Computed values

Within PBEsol, orthorhombic TaRuO4 (Cmmm) is found to have a mean density of states in a window of roughly ±0.2 eV centred on E_F of 0.583 states/eV per atom, a spin polarization P close to the Fermi level of -46.07 % and a highest spin moment of any atom of 0.715 μ_B. Within LDA, GaSb3As4 (R3m) is found to have a formation enthalpy of 0.12 eV/atom. Within r2SCAN, cubic ZrSn3C4 (P-43m) ([001] axis strained uniaxially by +1.5%) (remark: doubtful) is found to have a hole effective mass m_h* harmonically averaged over directions of 0.721 m₀. Within PBEsol, hexagonal PdIn3 (P63/mmc) (remark: doubtful) is found to have a mean density of states in a window of roughly ±0.2 eV centred on E_F of 0.456 states/eV per atom. Within PET-OMat-S (machine-learned potential), Li2ZrWO6 (R3) (remark: without LO-TO splitting) is found to have a highest Γ-point phonon frequency of 853 cm-1. Pb2CGe (R3m) (+5.4% shear strain between [0001] and [1-100]) was studied in PBE+D3, where its computed E_gap equals 0.00 eV. cubic GeO2 (Fm-3m) was studied in LDA (remark: doubtful), where its mean density of states in a window of roughly ±0.2 eV centred on E_F equals 0.016 states/eV per atom and its total-energy difference E − E_Fd-3m equals 362.0 meV atom⁻¹. trigonal ordered WS0.5Se1.5 (P-3m1) (at 1.5 gigapascals) was studied in PBE+D3(BJ), where its a equals 3.230 Å, its c lattice constant equals 24.82 Å, its ρ equals 9.432 g cm⁻³, its average nearest-neighbor distance equals 2.488 Å, its minimum distance from S to its nearest neighbors equals 2.414 Å and its longest S bond length in the first coordination shell equals 2.414 Å. orthorhombic TiZrGe (Cmcm) (-2.4% equibiaxial strain in (001)) was studied in PET-MAD-S 1.6 (machine-learned potential), where its strain energy equals 14.83 meV atom⁻¹ and its average in-plane stress (tensile positive) equals -5.670 GPa. orthorhombic TiTaAl6 (Cmmm) was studied in PET-MAD-S 1.6 (machine-learned potential), where its isotropic shear modulus μ (Hill approximation) equals 98.57 GPa, its isotropic Young's modulus in the Voigt–Reuss–Hill (VRH) scheme equals 228.4 GPa, its Poisson's ratio (Hill) equals 0.159, its longitudinal sound speed in the polycrystalline material equals 6.836 km/s, its polycrystalline shear wave velocity equals 4.354 km/s and its Debye characteristic temperature from elastic data equals 570.3 K. Within PBEsol, tetragonal MnFePd3Ni3 (P-4m2) (under biaxial strain of +2% in the (001) plane, other dimensions fixed) is found to have an average nearest-neighbor distance of 2.576 Å, a minimum distance from Pd to its nearest neighbors of 2.565 Å and a longest Pd bond length in the first coordination shell of 2.731 Å. Within GFN1-xTB (tight binding), Cu4ICl3 (P-43m) (-1% biaxial strain in the (111) plane) is found to have an atomic volume of 22.7 Å³ per atom. hexagonal HfZrNi2Al2 (P-62m) was studied in PET-OMat-S (machine-learned potential), where its isotropic shear modulus μ (Hill approximation) equals 59.35 GPa, its isotropic Young's modulus in the Voigt–Reuss–Hill (VRH) scheme equals 155.0 GPa, its C11 equals 212.7 GPa, its C12 equals 73.18 GPa, its C13 equals 118.9 GPa and its C33 equals 153.1 GPa. Nb3CO2 (P-3m1) (on the lattice of Nb3CN2) was studied in PBEsol, where its mean density of states in a window of roughly ±0.4 eV centred on E_F equals 0.571 states/eV per atom. As measured, unstrained GaP (F-43m) has a highest zone-centre phonon of 366 cm⁻¹ (300 K, infrared reflectivity). Within GFN1-xTB (tight binding), hexagonal GaP (P63mc) (in the unit cell of InP) (remark: without LO-TO splitting) is found to have a highest Γ-point phonon frequency of 243 cm-1. Hf3SiO8 (P2/m) was studied in GW (G₀W₀@PBE), where its computed E_gap equals 4.64 eV.